Calculated properties

Calculations on orthorhombic As2O3 (arsenious oxide) (Fdd2) with PET-MAD-S 1.6 (machine-learned potential) (remark: doubtful: it relaxed to a cell whose proportions differ from the given one's by over 8%) yield a volume of 19.0 Å³/atom. Experiment gives As2O3 (P21/c) a volume of 16.25 Å³/atom (100 K, diffraction).
With LDA, we obtain for rocksalt indium mononitride (Fm-3m) a volume of 12.2 Å³/atom. Experiment gives InN (P63mc) a volume of 15.39 Å³/atom (diffraction).
With PBEsol, we obtain for Fe2Mo (P63/mmc) (+1% biaxial strain in the (10-10) plane) (remark: doubtful) a volume of 11.9 Å³/atom.
Calculations on monoclinic Ag3Mn2O6Pd (C2/m) with r2SCAN yield a largest spin moment on one atom of 3.760 μB.
Calculations on L12 Ag3Au with PBE (remark: doubtful) yield a mean Fermi velocity of 10.77 10⁵ m/s.
With HSE06@PBE, we obtain for K2NiF4-type HfO4Sr2 (+0.8% (100) biaxial strain) a calculated smallest direct gap of 5.480 eV.
Calculations on trigonal InN3Sc2 (P3m1) (fixed InGa2N3 cell) with RPBE yield a calculated band gap of 2.20 eV.
With optB86b-vdW, we obtain for MnPtGa (P63/mmc) (-2.4% biaxial strain in the (0001) plane, other dimensions held) a density of states within about 0.2 eV of the Fermi level of 0.560 states/eV per atom, a spin polarisation near the Fermi level of -36.52 %, a largest spin moment on one atom of 3.155 μB, an energy relative to the unstrained cell of 24.37 meV/atom and a mean in-plane stress, positive in tension of -11.76 GPa.